Compound & Space group & measured & Method & Remark & Formation energy [eV/atom] \\
\hline
rhombohedral YScCSe & R3m & - & LDA & doubtful: it includes the strain energy of another functional's geometry & -1.17 \\
monoclinic Sc$_{2}$W$_{2}$C$_{3}$ & C2/m & - & r2SCAN+SOC & doubtful: it includes the strain energy of another functional's geometry & -0.56 \\
monoclinic CdPbHg$_{6}$Se$_{8}$ & Pm & - & r2SCAN & - & -0.31 \\
La8Ga6AlTl & Fmm2 & - & GAM & doubtful: it includes the strain energy of another functional's geometry & -0.27 \\
hexagonal YH3O3 & P63/m & formation enthalpy = -1431 kJ/mol (hexagonal) & SCAN & doubtful: it includes the strain energy of another functional's geometry & -2.16 \\
monoclinic Cd$_{4}$HgS$_{3}$Te$_{2}$ & Cm & - & BLYP & doubtful: it includes the strain energy of another functional's geometry & -0.54 \\
Rb2MnHgCl6 & R-3 & - & r2SCAN+rVV10 & not the ground state; doubtful: it includes the strain energy of another functional's geometry & -1.71 \\
ordered In0.2Ga0.2Al0.6Sb & R3m & - & MACE-MPA-0 (machine-learned potential) & - & -0.15 \\
Mg5Cu & P-62m & - & HSE06 & doubtful: it includes the strain energy of another functional's geometry & 0.02 \\
AgAuAl2 & P-1 & - & MS1 & doubtful: it includes the strain energy of another functional's geometry & -0.35 \\
tetragonal CsKHgTe & P4$_{2}$22 & - & HSE06 & - & -0.84 \\
orthorhombic ordered PbS$_{0.4}$Se$_{0.6}$ & Immm & - & PBEsol & - & -0.54 \\
inverse Heusler Mn$_{2}$CoGe & - & - & vdW-DF-cx & doubtful: it includes the strain energy of another functional's geometry & -0.13 \\
Ti3C & Immm & - & PBEsol & - & -0.45 \\
ZrAsS & Immm & - & r2SCAN & - & -1.44 \\
orthorhombic FePd$_{6}$Au$_{5}$ & Cmmm & - & SevenNet-0 (machine-learned potential) & - & -0.08 \\
rhombohedral Sc$_{3}$In$_{2}$Ga$_{2}$N$_{7}$ & R3m & - & HSE06 & - & -0.79 \\
triclinic InAl$_{3}$SbAs$_{3}$ & P1 & - & LDA & doubtful: it includes the strain energy of another functional's geometry & -0.33 \\
tetragonal Hf$_{5}$NbFe$_{4}$ & P4/mmm & - & r2SCAN-L & doubtful: it includes the strain energy of another functional's geometry & -0.20 \\
cubic Co$_{2}$FeSi & Pm$\bar{3}$m & Co2FeSi (Fm-3m): formation enthalpy = -154 kJ/mol, or -0.398 eV/atom (powder, 298 K, high-temperature direct synthesis calorimetry) & LDA & doubtful: it includes the strain energy of another functional's geometry & -0.34 \\
B8 barium oxide & - & BaO (Fm-3m): formation enthalpy = -554 kJ/mol (298 K) & MACE-MPA-0 (machine-learned potential) & - & -2.58 \\
tetragonal Mg$_{3}$Ge$_{2}$ & P4/mbm & - & PBEsol & - & -0.18 \\
NiCu2Al & R3m & - & PET-OMat-S (machine-learned potential) & - & -0.11 \\
orthorhombic Ba$_{2}$Y$_{2}$AgAuTe$_{6}$ & Amm2 & - & LDA & doubtful: it includes the strain energy of another functional's geometry & -1.24 \\